{"compound": "NaLiAu2Pb2Te4", "space_group": "#3", "system": "ε_[100] = -1%, uniaxial", "method": "DD-r2SCANH", "calculated Eg (direct) [eV]": 2.166}
{"compound": "Sc2YAl2N5", "space_group": "#160", "system": "(0001) plane strained biaxially by +1.5%", "method": "hybrid DFT (HSE06)", "calculated Eg (direct) [eV]": 2.343, "E(ε) − E(0) [meV per atom]": 7.611, "mean in-plane stress (negative in compression) [GPa]": 7.418}
{"compound": "ScAl2N3", "space_group": "#119", "system": "ε_[100] = -2.25%, uniaxial", "method": "RS-DDH", "calculated Eg (direct) [eV]": 3.787}
{"compound": "CsLaHgBr6", "space_group": "P312", "system": "at 1 GPa", "method": "evGW0@r2SCAN", "calculated Eg (direct) [eV]": 4.398}
{"compound": "Zn2SnSiN4", "space_group": "#82", "system": "(001) plane strained biaxially by -1%", "method": "DFT (LDA)", "calculated Eg (direct) [eV]": 2.081}
{"compound": "Rb2AsCl5", "space_group": "I4mm", "method": "M06-SX", "calculated Eg (direct) [eV]": 4.636}
{"compound": "SrCu2SiS4", "space_group": "I-42m", "method": "HISS", "calculated Eg (direct) [eV]": 3.080, "directionally averaged hole effective mass (harmonic mean) [m0]": 0.691, "Hill-averaged shear modulus GH [GPa]": 23.08, "Hill-averaged Young's modulus [GPa]": 61.56, "C11 [GPa]": 107.5, "C12 [GPa]": 68.40, "lab value": "SrCu2SiS4 (P31): smallest direct gap = 3.4 eV (powder, diffuse reflectance)"}
{"compound": "orthorhombic CsPbBr3", "space_group": "Pnma", "system": "+1.6% uniaxial strain along [001], other dimensions held", "method": "hybrid DFT (HSE06)", "calculated Eg (direct) [eV]": 3.892}
{"compound": "LaInCu2O4", "space_group": "#164", "system": "keeping the LaYCu2O4 lattice", "method": "GW (G0W0 from r2SCAN)", "calculated Eg (direct) [eV]": 1.428}
{"compound": "Au2HgSiSSe3", "space_group": "Cm", "method": "DFT (r2SCAN)", "calculated Eg (direct) [eV]": 0.844}
{"compound": "barium hexafluorotitanate (BaTiF6)", "space_group": "#166", "method": "WC", "calculated Eg (direct) [eV]": 4.668}
{"compound": "aluminum monotelluride (AlTe)", "space_group": "#42", "method": "r2SCAN+D3(BJ)", "calculated Eg (direct) [eV]": 2.306}